Computed values

hexagonal InGaO3, -1.5% uniaxial strain along [11-20]
functional: r2SCAN meta-GGA
lattice constant c: 12.10 Å
mass density: 6.746 g cm⁻³
average nearest-neighbor distance ⟨d_NN⟩: 1.983 Å
smallest first-neighbour distance of indium: 2.179 Å
maximum distance from In to its first-shell neighbors: 2.196 Å
average lateral strain: 0.514 %
measured: unstrained InGaO3 (P63/mmc): a = 3.31, c = 12.039 Å (diffraction)

AgSn4 [Ccce]
functional: optB86b-vdW
computed band gap: 0.00 eV

TiPtNiZn [I-4m2], -0.75% uniaxial strain along [100]
functional: SevenNet-0 (machine-learned potential)
strain energy E_s: 0.139 meV atom⁻¹
uniaxial stress (+ tensile, − compressive): -0.432 GPa

FeB-type HfSi [Pnma], +2.25% shear strain between [010] and [100]
functional: DFT (PBEsol)
remark: without LO-TO splitting
highest optical phonon frequency at Γ: 414 cm^-1

PtFe3 [R-3m, No. 166]
functional: DFT (PBEsol)
remark: without LO-TO splitting
highest optical phonon frequency at Γ: 270 cm^-1

BaAgAsSe3 [P2_1/m, No. 11]
functional: DFT (PBEsol)
mean atomic volume: 24.7 Å^3/atom

KMgBiBr6 [P312, No. 149]
functional: LAK
computed direct gap E_g,dir: 3.945 eV

Al2CO (aluminium monoxycarbide) [P-4m2, No. 115]
functional: r2SCAN meta-GGA
remark: doubtful
c-axis lattice thermal conductivity at 300 K: 39.16 W m-1 K-1

Cu3GaS4 [I-42m, No. 121]
functional: MACE-MPA-0 (machine-learned potential)
mean atomic volume: 18.6 Å^3/atom

BaMgAlSn2 [I-4m2], +0.75% shear strain between [001] and [100]
functional: r2SCAN meta-GGA
computed band gap: 0.00 eV

Bi2Se3 (dibismuth triselenide) [P-42_1c, No. 114]
functional: r2SCAN meta-GGA
mass density: 6.420 g cm⁻³
average nearest-neighbor distance ⟨d_NN⟩: 2.765 Å
a: 9.692 Å
lattice constant c: 7.212 Å
first-shell ⟨d⟩ at the Se site: 2.856 Å
measured: Bi2Se3 (R-3m): density = 7.51 g/cm³ (298 K)

SnGe [Imm2, No. 44], +3.38% shear strain between [010] and [100]
functional: GFN1-xTB (tight binding)
remark: without LO-TO splitting
highest optical phonon frequency at Γ: 254 cm^-1

CdZn3S3Te [P3m1], at 0.5 GPa
functional: r2SCAN meta-GGA
lowest zone-center optical phonon frequency (negative if imaginary): 39.21 cm^-1

CaF2 [Fm-3m]
functional: AFQMC
energy of cohesion: 5.455 eV atom⁻¹
measured: cohesive energy = 1548 kJ/mol (enthalpy of atomization)

K2Au2SeS3 [Amm2]
functional: r2SCAN meta-GGA
E_form: -0.71 eV atom⁻¹

BaMg2S3 [Immm, No. 71]
functional: GW (G₀W₀@PBEsol)
computed band gap: 3.18 eV